Calculated properties

formula, space group, theory, mean atomic volume [Å³/atom], experimental value
BeCa2N2, I4/mmm, r²SCAN, 14, -
F6GaHgLi, P-31c, r²SCAN, 12, -
CuZn3, P63/mmc, r²SCAN, 13, -
CdSb2Te4, R-3m, r2SCAN+rVV10, 31, -
CdPtTh, Pnma, r²SCAN, 23, -
C2Lu4PbSb, P-6m2, r2SCAN+rVV10, 20, -
CsCuSe3Zr, Cmcm, r²SCAN, 27, "volume = 26.32 Å³/atom (153 K, diffraction)"
InNi3PbS2, R-3m, r²SCAN, 17, -